Benchmark for RbAlF4 (P4/mmm)

### Lattice constant c
| source | value | notes |
|---|---|---|
| hybrid DFT (HSE06) | 6.349 Å | calculated |
| DFT (r2SCAN) | 6.269 Å | calculated |
| experiment | 6.27 Å | H0_8 |
| experiment | 6.306 Å | diffraction |

### Volume
| source | value | notes |
|---|---|---|
| r2SCAN+rVV10 | 13.75 Å³/atom | calculated |
| AFQMC on the volume (with the RPA's size correction and r2SCAN+rVV10's curve) | 14.04 Å³/atom | calculated |
| DFT-PBEsol | 14.2 Å³/atom | calculated |
| hybrid DFT (HSE06) | 14.27 Å³/atom | calculated |
| DFT-PBE | 14.82 Å³/atom | calculated |
| DFT (r2SCAN) | 13.98 Å³/atom | calculated |
| r2SCAN+SOC | 13.98 Å³/atom | calculated |
| BEEF-vdW | 15.09 Å³/atom | calculated |
| DFT (LDA) | 13.31 Å³/atom | calculated |
| PET-MAD-S 1.6 (machine-learned potential) | 13.99 Å³/atom | calculated |
| experiment | 14.07 Å³/atom | diffraction |

### Lattice constant a
| source | value | notes |
|---|---|---|
| DFT (r2SCAN) | 3.652 Å | calculated |
| hybrid DFT (HSE06) | 3.672 Å | calculated |
| experiment | 3.659 Å | diffraction |
| experiment | 3.63 Å | H0_8 |
| experiment | 3.615 Å | KAlF4 type |